When ZnBe4Te5 (space group R3m) is calculated with DFT-HSE06, the calculated band gap is 2.5 eV.
When La₂Zn₆Ge₃ (space group P6̄2m) is calculated with DFT-r2SCAN, the calculated band gap is 0.0 eV.
We ran r2SCANh on Na₃AgAu₂Se₃ (space group P2₁/m) and found that its calculated band gap is 2.4 eV.
Experiment gives Co2O3 (phase not stated) a band gap of 1.8 eV (approximate value). When Co₂O₃ (cobalt(III) oxide) (space group Pbcn) is calculated with DFT-HSE06, the calculated band gap is 3.6 eV.
Experiment gives Ga2S3 (Cc) a band gap of 3.2 eV. When α′-gallium(III) sulfide (space group Cc) is calculated with TASK, the calculated band gap is 3.2 eV.
We ran DFT-HSE06 on NaGaSnN₂ (space group P6₃mc) and found that its calculated band gap is 1.9 eV.
We ran DFT-HSE06 on TlHg3Cd3SnAs3Se12 (space group R3) and found that its calculated band gap is 2.5 eV.
Experiment gives Li3InP2 (I41/acd) a band gap of 1.99 eV (powder, UV-Vis reflectance). When Li₃InP₂ (space group Cmce) is calculated with DFT-HSE06, the calculated band gap is 1.9 eV.